First-principles data

Crystal & Symmetry & Case & Functional & Remark & Result & measured \\
\hline
Pd2ZrGa & Fm-3m & - & OFR2 & - & atomic volume 16.3 Å3/atom & - \\
fluorite europous fluoride & - & - & BEEF-vdW & - & ΔEf -3.93 eV/atom & formation enthalpy = -1188 kJ/mol \\
orthorhombic lanthanum iron oxide & Pnma, No. 62 & - & vdW-DF3-opt2 & - & m_spin(Fe) 2.42 Bohr magnetons & ordered moment = 3.9 μB (orthorhombic perovskite, for Fe) \\
chalcopyrite copper aluminum selenide & I-42d, No. 122 & r2SCAN-optimized structure & an optimally tuned hybrid with spin-orbit coupling & - & calculated Eg^dir 2.56 eV & band gap = 2.71 eV (chalcopyrite) \\
monoclinic thallium gallium selenide & - & r2SCAN+rVV10 optimized structure & r2SCAN+rVV10 with independent particles and HSE06's gap, where absorption reaches 1 per μm & by direct transitions alone, 0.43 eV above the indirect gap & calculated optical energy gap 2.24 eV & band gap = 1.93 eV \\
monoclinic Tl2Hg3S4 & C2/c, No. 15 & r2SCAN+rVV10 optimized structure & HSE06 with spin-orbit coupling & - & calculated band gap 2.23 eV & optical gap = 2.05 eV (at an unstated temperature) \\
cyanospinel potassium cadmium cyanide & - & - & HSE06+D3 & - & ΔEf -0.05 eV/atom & - \\
Cu2O(SO4) & C2/m & - & r2SCAN & - & ΔEf -1.09 eV/atom & formation enthalpy = -223.8 kcal/mol (single crystal, 298 K) \\
MgTe2O5 & Pbcn & - & r2SCAN & - & cohesive energy per atom 4.16 eV/atom & - \\
ilmenite-type manganese metatitanate & - & - & BEEF-vdW & - & ΔEf -2.50 eV/atom & formation enthalpy = -1355.6 kJ/mol, or -2.81 eV/atom (298 K) \\
orthorhombic molybdenum(II) iodide & Cmce, No. 64 & - & HSEsol & - & cell parameter a 16.454 Å; lattice constant b 12.561 Å; c lattice constant 12.549 Å & a = 15.803, b = 12.562, c = 12.562 Å (diffraction, on the paper's own axes) \\
cubic PrFe4P12 & Im-3, No. 204 & - & BLYP & - & ΔEf -0.43 eV/atom & - \\
half-Heusler TiPtSn & - & - & vdW-DF-cx & - & cell parameter a 6.163 Å & a = 6.16 Å (diffraction) \\
orthorhombic Mg2Cu & Fddd, No. 70 & - & r2SCAN+D3 & - & cell parameter a 5.174 Å; lattice constant b 8.880 Å; c lattice constant 18.044 Å & a = 5.284, b = 9.07, c = 18.25 Å (diffraction, on the paper's own axes) \\
chalcopyrite CGSe & I-42d, No. 122 & - & MS2 & - & longitudinal sound speed 4.44 km/s; transverse sound speed cT 2.35 km/s; Debye temperature 278 K & Debye temperature = 280 K (chalcopyrite) \\
orthorhombic Ag2PdO2 & Immm, No. 71 & - & HSE06+D3 & - & ΔEf -0.17 eV/atom & - \\
hexagonal CeNi2Al3 & P6/mmm, No. 191 & - & HSEsol & - & m_spin(Ce) 0.96 Bohr magnetons & - \\
Heusler Co2TiSi & - & - & BEEF-vdW & - & total magnetic moment per atom 0.50 μB per atom & saturation moment per atom = 0.49 μB (L2_1 Heusler, 5 K, SQUID magnetometry) \\
orthorhombic vanadium hemicarbide & Pbcn, No. 60 & - & HSEsol & - & ΔEf -0.65 eV/atom & V2C (phase not stated): formation enthalpy = -147.4 kJ/mol, or -0.5092 eV/atom \\
hauerite (manganese disulphide) & Pa-3, No. 205 & - & PBE & - & bulk modulus K 46 GPa & bulk modulus = 76 GPa (hauerite, powder, isothermal, static compression) \\
rock-salt thorium(IV) carbide & - & - & OFR2 & - & atomic volume 18.9 Å3/atom & - \\
orthorhombic Cs2MgGe3Se8 & P212121, No. 19 & r2SCAN+rVV10 optimized structure & G0W0@r2SCAN & - & calculated Eg^dir 3.07 eV & band gap = 2.04 eV (orthorhombic) \\
cubic nickel disulphide & - & - & PBEsol & - & m_spin(Ni) 0.00 Bohr magnetons & ordered moment = 1.17 μB (for Ni) \\
orthorhombic CaZn2 & Imma, No. 74 & - & revPBE & - & shear modulus (isotropic average) 22.0 GPa; isotropic Young's modulus 55.8 GPa; polycrystalline Poisson's ratio ν 0.266; C11 90.0 GPa; C12 12.6 GPa; C13 30.8 GPa & - \\